DFT results

Within GGA-PBEsol, As3GaIn2 [I-4m2] ((001) biaxial strain, ε = +2.4%) is found to have a lattice constant a of 4.305 Å, a lattice constant c of 17.41 Å, a density of 5.394 g/cm³, a mean distance to the nearest neighbour of 2.576 Å, a shortest distance from Ga to its first shell of neighbours of 2.518 Å and a longest distance from Ga to its first shell of neighbours of 2.518 Å.
Within PET-OMat-S (machine-learned potential), Ti2Ni2GeSi3 [Pm] (+1% biaxial strain in the (001) plane) is found to have an energy relative to the unstrained cell of 1.559 meV/atom and a mean in-plane stress, positive in tension of 1.731 GPa.
Hg9KNi2 [P6/mmm] was studied in MACE-MPA-0 (machine-learned potential) (remark: without LO-TO splitting), where its highest zone-center phonon frequency equals 178 cm⁻¹.
KLaSn2O6 [P4/mmm] was studied in HSE06@PBE, where its theoretical smallest direct gap equals 4.067 eV.
NbSi4Ti2Zr [Pmmm] was studied in GGA-PBEsol, where its density of states within about 0.2 eV of the Fermi level equals 0.569 states/eV per atom.
Within GGA-PBEsol, Cu3Ni2 [C2/m] ((001) biaxial strain, ε = -2%) is found to have a theoretical band gap of 0.00 eV.
Within GGA-PBEsol, O4SiZn2 phase II ((001)-plane biaxial strain: -3%, cell clamped out of plane) is found to have a theoretical smallest direct gap of 2.965 eV. In the lab, unstrained O4SiZn2 (willemite, R-3) shows a band gap of 5.4 eV.
Within GGA-PBEsol, half-Heusler BiCoZr (+1.5% strain along the [110] axis, no transverse cell relaxation) is found to have a lowest optical phonon at the zone centre (negative if imaginary) of 171.8 cm⁻¹, a mean electronic relative permittivity of 20.39 and a long-wavelength refractive index (mean over directions) of 4.516.
xifengite (Fe5Si3) was studied in r2SCAN+rVV10, where its net magnetic moment equals 1.16 μB per atom. Measurements on Fe5Si3 (P63/mcm) find a saturation moment per atom of 0.606 μB (D8_8 (Mn5Si3 type), 0 K).
A-type Y2O3 [P-3m1] (at 2.5 GPa) was studied in GGA-PBE, where its static dielectric constant equals 20.0. Measurements on Y2O3 (cubic, Ia-3) at ambient pressure find a static permittivity of 15.
Within GGA-PBE, Al2As3Ga [Cmcm] is found to have a lattice constant a of 4.310 Å, a lattice constant b of 22.25 Å, a lattice constant c of 5.747 Å, a density of 4.199 g/cm³, a mean distance to the nearest neighbour of 2.477 Å and a shortest distance from Ga to its first shell of neighbours of 2.490 Å.
Ba3HfTi2O9 [P4mm] was studied in LAK, where its mean electron effective mass equals 0.77 electron masses.
Within GGA-PBE, LaRu2Si2 [I4/mmm] is found to have a lowest optical phonon at the zone centre (negative if imaginary) of 118.8 cm⁻¹.
A nanosheet of S2Se2SnTi (cell parameters taken from ZrSnSe2S2) was studied in GGA-PBE, where its mean distance to the nearest neighbour equals 2.514 Å, its height between the outermost atoms equals 2.966 Å and its mean distance from the Ti site to its 6 nearest neighbours equals 2.559 Å.
Within rev-vdW-DF2, SSe3Zn4 [Pmm2] is found to have a density of states within about 0.2 eV of the Fermi level of 0.170 states/eV per atom.
C2TaV [P4/mmm] was studied in r²SCAN, where its volume equals 10.2 Å³ per atom.
NbO8TiV2 [Pmmm] (20 GPa) was studied in r²SCAN, where its net magnetic moment equals 0.23 μB per atom.
Co2Cu4PtRu [P4mm] was studied in LDA, where its net magnetic moment equals 0.21 μB per atom.
Within r²SCAN, O3PbTi [Pm-3m] (20 GPa) is found to have a bulk modulus of 277 GPa. Experiment gives O3PbTi (P4mm) at ambient pressure a bulk modulus of 81.56 GPa.
Within LAK, Nb3O9Pb2Sn [P-3m1] ([11-20] axis strained uniaxially by +2%) is found to have a theoretical band gap of 0.00 eV.
CuInO2 [P6_3/mmc] (cell parameters taken from CuGaO2) was studied in HSE, where its theoretical smallest direct gap equals 3.457 eV.
wurtzite GaN was studied in PBE+D3(BJ), where its volume equals 11.5 Å³ per atom. Experimentally, it has a volume of 11.52 Å³/atom (diffraction).
Within GGA-PBE, O4SiTi [P-3m1] is found to have a mean electron effective mass of 1.27 electron masses.
Within r2SCAN+rVV10, zincblende NSc is found to have a volume of 14.5 Å³ per atom. Experiment gives NSc (Fm-3m) a volume of 10.94 Å³/atom (diffraction).